First-principles data

| Compound | Space group | Case | Functional | Remark | Calculated band gap [eV] | experiment |
|---|---|---|---|---|---|---|
| Bi4O3(BO3)2 | P21/c | - | HSE06, corrected for spin-orbit coupling | - | 3.63 | band gap 3.02 eV |
| NdGaO3 | Pnma | - | r2SCAN meta-GGA | 4f levels left out | 4.57 | band gap 3.8 eV (single crystal) |
| mullite-type Bi2Fe4O9 | - | using the r2SCAN+U-optimized structure | r²SCAN0 | - | 5.04 | band gap 2.1 eV (approximate value) |
| Cr23C6 | Fm-3m | - | PBE0 | - | 0.53 | band gap 0 eV (metallic, no gap) |
| rhodochrosite (MnCO3) | R-3c | - | B3LYP | - | 5.46 | - |
| magnesite (MgCO3) | R-3c | - | BLYP | - | 5.02 | - |
| monoclinic Ba2GaSe4 (barium gallium selenide) | P21/c, No. 14 | - | revPBE+D3 | - | 1.03 | band gap 1.63 eV (UV/vis/NIR diffuse reflectance) |
| half-Heusler ErPdBi | - | - | PBE0 | 4f levels left out | 0.58 | - |